Simulation summary

* LiAlPtSn [F-43m, cubic]: DFT-PBEsol (remark: without LO-TO splitting) highest zone-center phonon 335 cm-1
* CdSnSeTe [Ima2, orthorhombic]: SevenNet-0 (machine-learned potential) (remark: without LO-TO splitting) highest zone-center phonon 158 cm-1
* GaAl2PAs2 [I-4m2, tetragonal], +3% biaxial strain parallel to (001), zero out-of-plane strain: PBE+D3(BJ) (remark: without LO-TO splitting) highest zone-center phonon 390 cm-1
* In4Te2SeS [P3m1, trigonal]: PET-OMAD-S+D3(BJ) (machine-learned potential) (remark: without LO-TO splitting) highest zone-center phonon 245 cm-1
* Ti2TaNbO8 [Pnc2]: MACE-MPA-0 (machine-learned potential) (remark: without LO-TO splitting) highest zone-center phonon 641 cm-1
* TaNbN2 [Pmm2]: DFT-PBEsol (remark: without LO-TO splitting) highest zone-center phonon 588 cm-1
* CuSe [P4/nmm, tetragonal]: PBE+D3(BJ) (remark: without LO-TO splitting) highest zone-center phonon 239 cm-1 [observed: CuSe (hexagonal CuSe, P63/mmc): highest zone-centre phonon = 262 cm⁻¹ (powder, micro-Raman spectroscopy)]
* fluorite-type CoSi2, (110) in-plane biaxial strain of +0.8%: DFT (LDA) (remark: without LO-TO splitting) highest zone-center phonon 346 cm-1
* CsCuO2 [Cmcm, orthorhombic]: DFT-PBEsol (remark: without LO-TO splitting) highest zone-center phonon 657 cm-1
* Al4SbAs3 [P-43m], +1.5% biaxial strain in the (001) plane: GFN1-xTB (tight binding) (remark: without LO-TO splitting) highest zone-center phonon 359 cm-1
* InAlO3 [C2/m]: MACE-MPA-0+D3(BJ) (machine-learned potential) (remark: without LO-TO splitting) highest zone-center phonon 761 cm-1
* Mn3Co2Ni7 [P2/m]: MEAM (force field) (remark: without LO-TO splitting) highest zone-center phonon 307 cm-1
* NiSi [Pmmn, orthorhombic]: DFT (r2SCAN) (remark: without LO-TO splitting) highest zone-center phonon 422 cm-1 [observed: NiSi (Pnma): highest zone-centre phonon = 398 cm⁻¹ (film, Raman scattering at room temperature)]
* Cu4SnAs [P4mm, tetragonal]: MACE-MPA-0 (machine-learned potential) (remark: without LO-TO splitting) highest zone-center phonon 194 cm-1
* Al2S2Se [P-3m1, trigonal]: PBE+D3(BJ) (remark: without LO-TO splitting) highest zone-center phonon 512 cm-1
* 1T-HfSe2 [P-3m1, trigonal], (0001) in-plane biaxial strain of -4.5%: rev-vdW-DF2 (remark: without LO-TO splitting) highest zone-center phonon 234 cm-1
* WMoS4 [P-6m2, hexagonal], +1% [0001] uniaxial strain: PET-OMAD-S+D3(BJ) (machine-learned potential) (remark: without LO-TO splitting) highest zone-center phonon 468 cm-1
* rhombohedral BaTiO3 [R3m], +2.4% biaxial strain in the (0001) plane, other dimensions held: DFT-PBE (remark: without LO-TO splitting) highest zone-center phonon 538 cm-1 [observed: unstrained BaTiO3 (R3m): highest zone-centre phonon = 522 cm⁻¹ (single crystal, Raman scattering)]
* GeSi3 [P3m1, trigonal]: DFT-PBE (remark: without LO-TO splitting) highest zone-center phonon 484 cm-1 [observed: Si0.75Ge0.25 (diamond-type random alloy, Fd-3m): highest zone-centre phonon = 502 cm⁻¹ (film, 300 K, Raman scattering)]
* Y2Sc2AlInAs6 [P2/m, monoclinic]: MACE-MPA-0 (machine-learned potential) (remark: without LO-TO splitting) highest zone-center phonon 217 cm-1
* rutile IrO2, -1% [001] uniaxial strain: DFT-PBEsol (remark: without LO-TO splitting) highest zone-center phonon 752 cm-1 [observed: unstrained IrO2 (rutile, P42/mnm): highest zone-centre phonon = 752 cm⁻¹ (A1g, highest of Raman-active modes only, Raman scattering)]
* tetrataenite (NiFe), 3 GPa: MACE-MPA-0 (machine-learned potential) (remark: without LO-TO splitting) highest zone-center phonon 260 cm-1
* Cu2OSe [P-4m2, tetragonal]: MACE-MPA-0 (machine-learned potential) (remark: without LO-TO splitting) highest zone-center phonon 369 cm-1
* NbPt3 [Pm-3m, cubic]: DFT-PBEsol (remark: without LO-TO splitting) highest zone-center phonon 171 cm-1
* CaSnZn2O4 [C2/m, monoclinic]: SevenNet-l3i5 (machine-learned potential) (remark: without LO-TO splitting) highest zone-center phonon 450 cm-1
* GaN, (11-20) in-plane biaxial strain of +3%: GFN1-xTB (tight binding) (remark: without LO-TO splitting) highest zone-center phonon 424 cm-1 [observed: unstrained GaN (P63mc): highest zone-centre phonon = 692 cm⁻¹ (300 K, inelastic x-ray scattering)]
* NbMo7N8 [P3m1, trigonal]: MACE-MPA-0 (machine-learned potential) (remark: without LO-TO splitting) highest zone-center phonon 636 cm-1
* Ge [Ia-3]: DFT (LDA) (remark: without LO-TO splitting) highest zone-center phonon 256 cm-1 [observed: Ge (diamond cubic, Fd-3m): highest zone-centre phonon = 300.5 cm⁻¹ (300 K, micro-Raman spectroscopy)]
* Sn5C3Ge2 [P3m1, trigonal]: SevenNet-l3i5 (machine-learned potential) (remark: without LO-TO splitting) highest zone-center phonon 558 cm-1
* monoclinic NiP2: MACE-MPA-0 (machine-learned potential) (remark: without LO-TO splitting) highest zone-center phonon 375 cm-1
* Ag2PdO2 [Immm], at 2 GPa: WC (remark: without LO-TO splitting) highest zone-center phonon 481 cm-1
* Fe3Pb [Fm-3m]: MACE-MPA-0 (machine-learned potential) (remark: without LO-TO splitting) highest zone-center phonon 191 cm-1